Formula  Symmetry  System  Theory  Calculated VBM–CBM gap [eV]  experiment
sodium hydroxide  R3m  -  GW (G₀W₀@PBEsol)  6.39  -
CsCl-type MgY  -  started as Pmma  WC  0.00  -
silver metaphosphate  R3m  -  PBE0@PBE  3.93  -
Ge2SiN4  P21/m  -1.6% biaxial strain in the (010) plane  PBE0@PBE  4.94  -
NaZnP  P4/nmm  +3% uniaxial strain along [001]  DFT (LDA)  0.79  -
Mo2S3Se  -  sheet  WC  1.55  -
AgCuAu  I4mm  at 16 GPa  DFT (r2SCAN)  0.00  -
YGaGe  P-62m  -  AM05  0.00  -
Ga3AlP4  R3m  -  HSEsol  2.14  -
ordered AlP0.5Sb0.5  R3m  -0.5% biaxial strain in the (10-10) plane  LDA (VWN)  0.29  -
NbSeI2  -  nanosheet, +2.4% biaxial strain in its plane  hybrid DFT (HSE06)  1.50  -
SiGa  I-4m2  -  DFT (r2SCAN)  0.00  -
GeSnO3  Amm2  -  HSE03  1.82  -
CSi3  P3m1  +1% uniaxial strain along [0001], other dimensions held  TPSS  0.00  -
ZnWO4  P2/c  -  GW (G₀W₀@PBE)  4.34  -
Ba2TiSnO6  P4/mmm  -  r2SCANh  3.06  -
Pt2Al3  P-3m1  -1.6% biaxial strain in the (0001) plane  DFT-PBEsol  0.00  -
cotunnite (lead chloride)  Pnma  -  hybrid DFT (HSE06)  4.84  band gap 4.88 eV (orthorhombic, 298 K)
CdIn2HfO4  P-3m1  -  LDA (VWN)  0.00  -
cadmium metastannate  C2/m  +2% biaxial strain in the (010) plane  HSE06@PBE  1.86  unstrained CdSnO3 (perovskite): band gap 3.0 eV
ordered Hf0.5Zr0.5O2  Pmmn  at 1.5 GPa  DFT-PBE  4.17  -
Al2GaP3  Cc  +3% biaxial strain in the (001) plane, other dimensions held  HSE06@PBE  2.24  -
CdZnSSe  P3m1  +1.5% biaxial strain in the (0001) plane  HSE06@PBE  1.68  Cd0.5Zn0.5S0.5Se0.5 (wurtzite, P63mc): band gap 2.45 eV (film, 300 K, optical transmission)
lutetium scandate  P3m1  on the lattice of GdScO3  HSEsol  5.11  -